First-principles data

compound  space group  lab value  method  volume [Å3/atom]
Li2Al3AsO8  R-3m  -  r²SCAN  9.1
Al3BC  P63/mmc  -  r²SCAN+rVV10  12.0
K4CdBeO4  I222  -  r²SCAN  16.5
LiTlZn2S4  I-4  -  r²SCAN+rVV10  21.1
AlTaO4  I41md  AlTaO4 (C2/m): volume 11.73 Å³/atom (diffraction)  r²SCAN  10.3
Th3Sb  Pm-3m  -  GGA-PBE  29.7
Ba2Ca(O2)3  P21/c  -  r²SCAN+rVV10  15.3
Cu4HgCdS4  C2  -  r²SCAN  19.0
Ca2FeO3Br  P4/nmm  -  r²SCAN+U+rVV10  15.4
LiPaO3  Pm-3m  -  r²SCAN  16.1
Ni2RhZn2  C2/m  -  r²SCAN  12.2
Ba5Nb2O10  P1  -  r²SCAN  20.1
TaTc  Pm-3m  volume 15.96 Å³/atom (diffraction)  GGA-PBE  16.2
K4Zr6SbTe11  Pm  -  r²SCAN  34.3
PaPtZn2  Fm-3m  -  r²SCAN  17.8
CaMg2Al20  P3m1  -  r²SCAN  17.4